Computed values

Q: What does PBEsol give for W2MoO9 (Cmmm) (+3.38% shear strain between [010] and [100])?
A: The energy relative to the unstrained structure is 7.655 meV/atom and the τ is 4.811 GPa.

Q: What does MACE-MPA-0 (machine-learned potential) give for orthorhombic Co3RuSi8 (Cmmm)?
A: The K0 is 173 GPa.

Task: estimate the PBE result for fluorite ZrO2 (P = 2.5 GPa) (remark: without LO-TO splitting).
Answer: highest optical phonon frequency at Γ 557 cm⁻¹
As measured, ZrO2 (monoclinic, P21/c) at ambient pressure has a highest zone-centre phonon of 753 cm⁻¹ (powder, Raman spectroscopy).

Q: What does PBEsol give for monoclinic GePb2O6 (C2)?
A: The average distance from the Pb site to its 4 nearest neighbors is 2.153 Å.

Task: estimate the SevenNet-l3i5 (machine-learned potential) result for tetragonal NbTaNa2O6 (P4/m).
Answer: K0 129 GPa

Q: What does PBE0 give for monoclinic Ti2LaKO6 (Cm)?
A: The calculated Eg is 4.29 eV.

Q: What does MACE-MPA-0 (machine-learned potential) give for hexagonal SiSn (P6_3mc)?
A: The K0 is 66 GPa.

Task: estimate the PBEsol result for ReO3-type WO3 (-4.5% uniaxial deformation along [001], cell otherwise fixed).
Answer: lowest ω_opt(Γ) (< 0 if imaginary) -334.8 cm⁻¹